* alpha-samarium sesquisulfide: DFT-r2SCAN crystallographic density Dx 5.75 g/cm^3, formation energy ΔEcp relative to the most competing phases -45 meV atom⁻¹ [measured: density = 5.87 g/cm³ (type A)]
* cubic intermetallic TaRhSn in F-43m: AMSET without the carriers' screening of phonons (r2SCAN's bands fitted to HSE06's, with spin-orbit coupling) μp at 600 K from AMSET 15 cm2/V·s, maximum p-type power factor at 600 K from AMSET 69.6 μW/(cm K²), S (AMSET, p = 10¹⁹ cm⁻³, T = 600 K) 552 uV/K, ZT_max (p-type, T = 600 K, κph assumed) 1.41, second-best-axis μp at 600 K computed with AMSET 15 cm2/V·s, polar optical phonon scattering rate of holes in the pure crystal at 600 K 72.4 per ps
* zircon-type yttrium chromate(V): r2SCAN+U compression modulus 138 GPa [measured: bulk modulus = 136 GPa (zircon, powder, 300 K, high-pressure XRD)]
* tetragonal calcium cadmium nitride Ca2CdN2 in I4/mmm: DFT-r2SCAN crystallographic density Dx 4.28 g/cm^3, formation energy ΔEcp relative to the most competing phases 4 meV atom⁻¹, E_coh 3.65 eV/atom
* tetragonal yttrium cobalt silicide YCo9Si4 in I4/mcm: DFT-r2SCAN crystallographic density Dx 7.20 g/cm^3, formation energy ΔEcp relative to the most competing phases 9 meV atom⁻¹, E_coh 5.07 eV/atom, DOS at the Fermi level 0.33 per eV per atom
* tetragonal Ag2HgGeTe4 in I-42m: r2SCAN+rVV10 (remark: without spin-orbit coupling) theoretical electronic band gap 0.00 eV
* Ca2Co3As4 in P-4m2: r2SCAN+rVV10 formation energy per atom -0.62 eV/atom
* AgHg2GaS4 in I-42m: r2SCAN+rVV10 crystallographic density Dx 6.29 g/cm^3, formation energy ΔEcp relative to the most competing phases 24 meV atom⁻¹, E_coh 2.91 eV/atom
* manganese metatitanate-II, temperature: 300, mass of: Mn, mass: 24.0: Boltzmann equation in r2SCAN+U, with Mn's mass set to 24 average frequency-normalised phonon broadening at 300 K from Boltzmann transport in r2SCAN+U with a modified mass for one element 1.90 %, relative coherence contribution to the lattice thermal conductivity at 300 K (BTE, r2SCAN+U, mass of one element modified) 7.00 %, 4ph share of the total scattering rate of heat-carrying phonons at 300 K (r2SCAN+U phonon BTE, mass substitution on one element) 5.0 %, Λ50 at 300 K (phonon BTE, r2SCAN+U, mass of one element changed) 25.6 nm
* monoclinic AgIn2AsS2 in Cc: DFT-r2SCAN magnetic moment per atom 0.00 μB/atom
* orthorhombic intermetallic BaAg3Al5 in Cmcm, (112) facet: DFT-r2SCAN electron work function 3.66 eV
* moncheite (platinum ditelluride): DFT-r2SCAN compression modulus 41 GPa